Computed values

crystal  space group  system  functional  remark  result  measured
Hg4STe3  R3m  point defect Cd_Hg (site 4 of 4), 1-in-16 replacement  r2SCAN  -  a 4.546 Å; unit cell dimension c 44.42 Å; avg. dopant–NN distance (4 neighbors) 2.747 Å; relative change in volume per atom -0.080 %  -
SbSiTe3  Cm  -  rev-vdW-DF2  -  a 7.048 Å; unit-cell parameter b 4.068 Å; unit cell dimension c 10.39 Å; density 6.095 g/cm^3; avg. NN distance rNN 2.897 Å; average distance from Si to its 6 nearest neighbors 2.861 Å  -
MnGa2  P4/mmm  Mo substituting for Mn, 8.33% Mo  r2SCAN  -  a 4.338 Å; unit cell dimension c 2.641 Å; avg. dopant–NN distance (10 neighbors) 2.605 Å; relative change in volume per atom 1.674 %  -
Sc3InAl4N8  Cm  -  r2SCAN  -  a 19.93 Å; unit-cell parameter b 3.043 Å; unit cell dimension c 5.329 Å  -
F5MnSr  C2/c  point defect Br_F (site 1 of 3), 1-in-20 replacement  r2SCAN  not the ground state  a 9.443 Å; unit-cell parameter b 6.513 Å; unit cell dimension c 8.756 Å; avg. dopant–NN distance (2 neighbors) 2.690 Å; relative change in volume per atom 5.609 %  -
I2PSbSr4  P2/m  -  r2SCAN  -  a 8.149 Å; unit-cell parameter b 4.687 Å; unit cell dimension c 8.327 Å  -
body-centered cubic Au  -  point defect Re_Au, 1-in-32 replacement  r2SCAN  -  a 3.276 Å; avg. dopant–NN distance (8 neighbors) 2.806 Å; relative change in volume per atom -0.226 %  -
In2NOY6  Fm-3m  point defect S_N, S doping level: 25%  r2SCAN  -  a 9.667 Å; avg. dopant–NN distance (6 neighbors) 2.535 Å; relative change in volume per atom 2.780 %  -
Pt2S3  C2/m  point defect P_S (site 3 of 3), 1-in-18 replacement  r2SCAN+D3(BJ)  -  a 6.190 Å; unit-cell parameter b 3.572 Å; unit cell dimension c 16.27 Å; avg. dopant–NN distance (3 neighbors) 2.241 Å; relative change in volume per atom -0.063 %  -
Ba2CrO3F  P4/nmm  -  r2SCAN  -  a 3.985 Å; unit cell dimension c 13.72 Å  -
Ga3Ge2RuSc3  P31m  -  r2SCAN  -  a 6.658 Å; unit cell dimension c 4.068 Å  -
Pt5Se6Te4  P3m1  point defect S_Se (site 4 of 6), 1-in-18 replacement  r2SCAN+D3(BJ)  -  a 3.867 Å; unit cell dimension c 25.57 Å; avg. dopant–NN distance (3 neighbors) 2.463 Å; relative change in volume per atom -0.488 %  -
LaPdSn  Pnma  -  r2SCAN  -  a 7.705 Å; unit-cell parameter b 4.778 Å; unit cell dimension c 8.010 Å  a = 7.638, b = 4.735, c = 7.994 Å (single crystal, single-crystal X-ray diffraction, on the paper's own axes)
Ba3Cu4Sb4  C2/m  -  r2SCAN  -  a 26.89 Å; unit-cell parameter b 4.606 Å; unit cell dimension c 4.836 Å; density 6.499 g/cm^3; avg. NN distance rNN 2.830 Å; lattice angle β of the conventional cell 100.3 degrees  -
HfPt3Se6Te2  P3m1  point defect P_Se (site 2 of 6), 1-in-18 replacement  r2SCAN+D3(BJ)  -  a 3.810 Å; unit cell dimension c 22.01 Å; avg. dopant–NN distance (3 neighbors) 2.410 Å; relative change in volume per atom -1.239 %  -
TaCo7  Fm-3m  -  r2SCAN  -  a 7.173 Å  -
3R beta-CuCNS  R3m  Ru substituting for Cu, 1 in 8  r2SCAN  -  a 3.810 Å; unit cell dimension c 16.43 Å; mean nearest-neighbor distance dNN of the dopant site 2.035 Å; relative change in volume per atom 1.456 %  -
Pd3Te4  Fd-3m  -  r2SCAN  -  a 11.25 Å  -
antiperovskite MgCo3C  Pm-3m  Cu substituting for Mg, 7.14% Cu  PBEsol  -  a 3.724 Å; avg. dopant–NN distance (12 neighbors) 2.589 Å; relative change in volume per atom -0.299 %  -
Mn4N3  I4/mmm  point defect Sn_Mn (5-fold site), 1-in-20 replacement  r2SCAN  -  a 4.220 Å; unit cell dimension c 8.147 Å; avg. dopant–NN distance (5 neighbors) 2.214 Å; relative change in volume per atom 2.656 %  -
AuKPRb  Amm2  -  r2SCAN  -  a 6.322 Å; unit-cell parameter b 10.05 Å; unit cell dimension c 7.497 Å  -
S7Ta2TeW2  P3m1  point defect Al_W (next to 3 S and 3 Te), 1-in-8 replacement  r2SCAN+D3(BJ)  -  a 3.294 Å; unit cell dimension c 25.08 Å; avg. dopant–NN distance (6 neighbors) 2.649 Å; relative change in volume per atom 0.558 %  -
RuCo2Cu  I-4m2  -  r2SCAN  -  a 3.656 Å; unit cell dimension c 7.230 Å; density 9.706 g/cm^3; avg. NN distance rNN 2.571 Å; separation of the closest pair of atoms 2.571 Å  -
Ir4Ni  R-3m  -  r2SCAN  -  a 2.699 Å; unit cell dimension c 32.28 Å  -